DFT results

[GGA-PBEsol] InGaB2N4 (I-42m), (110) biaxial strain, ε = +1.6%: volume = 9.4 Å³/atom
[MACE-MPA-0+D3(BJ) (machine-learned potential)] La2YScO8 (Cm): volume = 13.6 Å³/atom
[r²SCAN] Cd5ZnTe3SSe2 (Cm): volume = 30.2 Å³/atom
[r²SCAN] LaAlSeS (Pm), (001) biaxial strain, ε = +0.8%: volume = 24.2 Å³/atom
[r²SCAN] BeCuAuSiSe4 (I-4): volume = 21.0 Å³/atom
[optPBE-vdW] Ca3SSe2 (P-3m1), 1 GPa: volume = 25.0 Å³/atom
[HSE12s] intermetallic Nb2Pd (Fmmm), (100) biaxial strain, ε = +0.5%: volume = 16.6 Å³/atom
[optB88-vdW] A15 Ta3Sn, (001) biaxial strain, ε = -2.4%: volume = 18.4 Å³/atom; vs experiment: unstrained Ta3Sn (Pm-3n): volume 18.36 Å³/atom (diffraction)
[PET-OMat-S (machine-learned potential)] intermetallic HfAgZn2 (Immm): volume = 16.8 Å³/atom
[HSE] intermetallic Ti4MoNi (P4/mmm): volume = 15.2 Å³/atom
[PET-OMat-S (machine-learned potential)] cadmium tin telluride (Cd3SnTe4) (I-42m): volume = 39.0 Å³/atom
[GGA-PBEsol] lanthanum thallium selenide (LaTlSe2) (P63/mmc): volume = 30.9 Å³/atom
[GGA-PBEsol] TiSeTe (F-43m): volume = 24.0 Å³/atom
[SevenNet-l3i5 (machine-learned potential)] K2SnHfTe2Se2 (P2/m): volume = 32.1 Å³/atom
[HSE] AgSc3As2Se2 (P-4m2): volume = 28.1 Å³/atom
[optB88-vdW] intermetallic LaZnAl (P4/nmm): volume = 23.3 Å³/atom